Calculated properties

InTe (C2/m) | r2SCAN+rVV10 | shear modulus: 15.3 GPa | Young's modulus: 37.9 GPa | Poisson ratio: 0.24 | density: 6.25 g/cm³ | hydrostatic bulk modulus: 15.0 GPa | universal anisotropy index: 7.1 [experiment: InTe (I4/mcm): density = 6.29 g/cm³ (298 K), bulk modulus = 28.7 GPa (high-pressure diffraction)]
Ag8Te (I4/mmm) | r²SCAN | shear modulus: 22.1 GPa | Young's modulus: 61.2 GPa | Poisson ratio: 0.38 | density: 9.84 g/cm³ | hydrostatic bulk modulus: 88.6 GPa | universal anisotropy index: 0.53
Mg3CuGa12 (P4/mmm) | r²SCAN | shear modulus: 6.4 GPa | Young's modulus: 18.5 GPa | Poisson ratio: 0.45 | density: 5.86 g/cm³ | hydrostatic bulk modulus: 61.6 GPa | universal anisotropy index: 8.7
RhCaTeO6 (P-31c) | r²SCAN | shear modulus: 55.2 GPa | Young's modulus: 142 GPa | Poisson ratio: 0.29 | density: 5.22 g/cm³ | hydrostatic bulk modulus: 100 GPa | universal anisotropy index: 0.75